| formula | symmetry | case | functional | ΔH_f [eV per atom] | expt. |
|---|---|---|---|---|---|
| trigonal antimony triiodide | - | at the r2SCAN+rVV10 geometry | RPA | -0.3 | formation enthalpy -100.4 kJ/mol (hexagonal, 298 K) |
| BaV2O5(SeO3) | Pnma | - | HSE06 hybrid DFT | -2.2 | - |
| B1 chromium nitride | - | - | revPBE | -0.4 | formation enthalpy -29.8 kcal/mol (298 K) |
| Fe2BP3O12 | P63/m | - | revPBE | -1.8 | - |
| Rb3Nb2AsSe11 | Cc | - | DFT (PBE) | -0.8 | - |
| Sc5Ga3 | P63/mcm | - | PBE+D3 | -0.6 | formation enthalpy -475.2 kJ/mol (powder, 298 K, direct synthesis calorimetry) |
| zincblende copper(I) bromide | - | - | HSE06+D3 | -0.4 | formation enthalpy -105 kJ/mol (cubic) |
| NaInTe2 | I4/mcm | - | PBE+D3 | -0.6 | - |
| pentaniobium trisilicide (Nb5Si3) | I4/mcm | - | DFT (PBEsol) | -0.7 | formation enthalpy -451.9 kJ/mol (tetragonal, 298 K) |
| rocksalt cesium hydride | - | - | DFT (PBEsol) | -0.2 | formation enthalpy -0.2808 eV/atom (powder, 298.15 K, National Bureau of Standards evaluation of thermochemical measurements) |
| spinel zinc thiochromite | Fd-3m | - | HSE06 hybrid DFT | -1.1 | - |
| samarium aluminate perovskite | - | - | r2SCAN meta-GGA | -3.6 | formation enthalpy -1790 kJ/mol, or -3.7104 eV/atom (perovskite, 298 K) |
| Cr23C6 | Fm-3m | - | r²SCANh | 0.2 | formation enthalpy -87.2 kcal/mol (298 K) |
| La10OSe14 | I41/acd | - | PBE0 | -2.4 | - |
| A15 Nb3Sn | Pm-3n | - | PBE+D3 | -0.2 | NbSn0.3333 (alloy, Pm-3n): formation enthalpy -21.59 kJ/mol (298 K, Knudsen effusion mass spectrometry at high temperature) |
| beta-AgI | P63mc | - | revPBE | -0.3 | formation enthalpy -61.8 kJ/mol, or -0.32 eV/atom (iodargyrite, 298 K) |